DFT results

r²SCAN predicts that rhombohedral CuNi3MnMg [R3m] has a largest atom-resolved magnetic moment of 4.05 μB, a μ_0M_s of 0.81 T, an abs(P(E$_F$)) of 48 % and an energy of the lowest non-ferromagnetic order relative to the ferromagnetic state of 87 meV per magnetic atom.
r²SCAN gives MnCrS$_2$Cl [Pnma, no. 62] a largest atom-resolved magnetic moment of 4.32 μB, a μ_0M_s of 0.25 T and an energy of the lowest non-ferromagnetic order relative to the ferromagnetic state of -26 meV per magnetic atom.
r²SCAN predicts that LaMgZn2 [Cmcm] has a largest atom-resolved magnetic moment of 0.13 μB, a μ_0M_s of 0.06 T and an abs(P(E$_F$)) of 11 %.
r²SCAN+rVV10 predicts that ReSeBr3 [C2/m] has a largest atom-resolved magnetic moment of 0.26 μB, a μ_0M_s of 0.00 T and an energy of the lowest non-ferromagnetic order relative to the ferromagnetic state of -11 meV per magnetic atom.
GGA-PBE gives CrV(BO3)2 [R-3] a largest atom-resolved magnetic moment of 2.49 μB, a μ_0M_s of 0.65 T and an energy of the lowest non-ferromagnetic order relative to the ferromagnetic state of 14 meV per magnetic atom.
r²SCAN predicts that CsGdSiO$_4$ [I-4, no. 82] (remark: the magnetic order is undecided) has a largest atom-resolved magnetic moment of 6.80 μB, a μ_0M_s of 0.52 T and an energy of the lowest non-ferromagnetic order relative to the ferromagnetic state of 0.0 meV per magnetic atom.
r²SCAN+U predicts that ZnMn4O5 [R3m] has a largest atom-resolved magnetic moment of 3.99 μB, a μ_0M_s of 0.00 T and an energy of the lowest non-ferromagnetic order relative to the ferromagnetic state of -165 meV per magnetic atom.
r²SCAN+U gives Mn$_3$OsO$_6$ [P1, no. 1] a largest atom-resolved magnetic moment of 4.00 μB, a μ_0M_s of 0.32 T and an energy of the lowest non-ferromagnetic order relative to the ferromagnetic state of -8 meV per magnetic atom.
HSE predicts that mercury chromium selenide [Fd-3m, no. 227] has a largest atom-resolved magnetic moment of 3.03 μB, a μ_0M_s of 0.44 T and an energy of the lowest non-ferromagnetic order relative to the ferromagnetic state of 16 meV per magnetic atom. Measurements on it find an ordered moment of 3 μB (for Cr, 2 K, saturation magnetization per Cr ion) and a saturation moment per atom of 0.8 μB (spinel).
r²SCAN predicts that Na$_3$FeO$_2$ [P4$_2$/mnm, no. 136] has a largest atom-resolved magnetic moment of 2.50 μB, a μ_0M_s of 0.00 T and an energy of the lowest non-ferromagnetic order relative to the ferromagnetic state of -11 meV per magnetic atom.
r²SCAN+U predicts that NaCaVF$_5$ [Cc, no. 9] has a largest atom-resolved magnetic moment of 2.21 μB, a μ_0M_s of 0.00 T and an energy of the lowest non-ferromagnetic order relative to the ferromagnetic state of -5 meV per magnetic atom.
r²SCAN+rVV10 gives Cs$_2$Mn$_3$Se$_4$ [Ibam, no. 72] a largest atom-resolved magnetic moment of 4.22 μB, a μ_0M_s of 0.00 T and an energy of the lowest non-ferromagnetic order relative to the ferromagnetic state of -246 meV per magnetic atom.
r²SCAN+U predicts that Cs$_2$NiPdCl$_6$ [Fm-3m, no. 225] has a largest atom-resolved magnetic moment of 1.57 μB and a μ_0M_s of 0.00 T.
GGA-PBE predicts that bismuth nickel manganese oxide [I4/m, no. 87] has a largest atom-resolved magnetic moment of 2.55 μB, a μ_0M_s of 0.50 T and an energy of the lowest non-ferromagnetic order relative to the ferromagnetic state of 0.0 meV per magnetic atom. In experiments on Bi2NiMnO6 (monoclinic rock-salt ordered double perovskite, C2), the saturation moment per atom is 0.41 μB (ceramic, 5 K, SQUID magnetometry).
r²SCAN gives SrEuSe$_2$ [P6$_3$mc, no. 186] a largest atom-resolved magnetic moment of 6.87 μB, a μ_0M_s of 0.67 T and an energy of the lowest non-ferromagnetic order relative to the ferromagnetic state of 0.0 meV per magnetic atom.
r²SCAN gives MnCo$_4$Cd [F-43m, no. 216] a largest atom-resolved magnetic moment of 3.84 μB, a μ_0M_s of 1.65 T, an abs(P(E$_F$)) of 56 % and an energy of the lowest non-ferromagnetic order relative to the ferromagnetic state of 140.1 meV per magnetic atom.
r²SCAN predicts that dimanganese arsenide [Pm, no. 6] (remark: the magnetic order is undecided) has a largest atom-resolved magnetic moment of 4.04 μB, a μ_0M_s of 0.00 T, an abs(P(E$_F$)) of 0.0 % and an energy of the lowest non-ferromagnetic order relative to the ferromagnetic state of -92 meV per magnetic atom. When Mn2As (tetragonal, P4/nmm) is measured, the ordered moment is 3.7 μB (powder, for Mn, Mn(I) site, neutron diffraction).
r²SCAN predicts that BeVN$_2$ [P6$_3$mc, no. 186] (remark: the magnetic order is undecided) has a largest atom-resolved magnetic moment of 0.64 μB, a μ_0M_s of 0.33 T, an abs(P(E$_F$)) of 71 % and an energy of the lowest non-ferromagnetic order relative to the ferromagnetic state of 1 meV per magnetic atom.
GGA-PBE predicts that MnGeTe$_3$ [R-3, no. 148] has a largest atom-resolved magnetic moment of 3.51 μB, a μ_0M_s of 0.27 T, an abs(P(E$_F$)) of 68 % and an energy of the lowest non-ferromagnetic order relative to the ferromagnetic state of 22 meV per magnetic atom.
r²SCAN+U gives Fe$_3$O$_5$ [P-1, no. 2] a largest atom-resolved magnetic moment of 3.88 μB, a μ_0M_s of 0.57 T, an abs(P(E$_F$)) of 100 % and an energy of the lowest non-ferromagnetic order relative to the ferromagnetic state of -142.7 meV per magnetic atom.
r²SCAN gives CoNiSn [P63/mmc] a largest atom-resolved magnetic moment of 1.26 μB, a μ_0M_s of 0.00 T, an abs(P(E$_F$)) of 0.0 % and an energy of the lowest non-ferromagnetic order relative to the ferromagnetic state of -18 meV per magnetic atom.
r²SCAN predicts that lanthanum cobalt manganite [Pmma, no. 51] has a largest atom-resolved magnetic moment of 2.82 μB, a μ_0M_s of 0.60 T and an abs(P(E$_F$)) of 98 %. In experiments on La2CoMnO6 (P21/c), the saturation moment per atom is 0.568 μB (powder, 5 K, vibrating-sample magnetometry at 5 T).
r²SCAN predicts that Mn$_2$Co$_4$GeSi [R-3m, no. 166] has a largest atom-resolved magnetic moment of 3.11 μB, a μ_0M_s of 1.30 T, an abs(P(E$_F$)) of 97 % and an energy of the lowest non-ferromagnetic order relative to the ferromagnetic state of 167 meV per magnetic atom.
r²SCAN+rVV10 predicts that MoKrI$_3$ [P-6m2, no. 187] has a largest atom-resolved magnetic moment of 2.07 μB and a μ_0M_s of 0.00 T.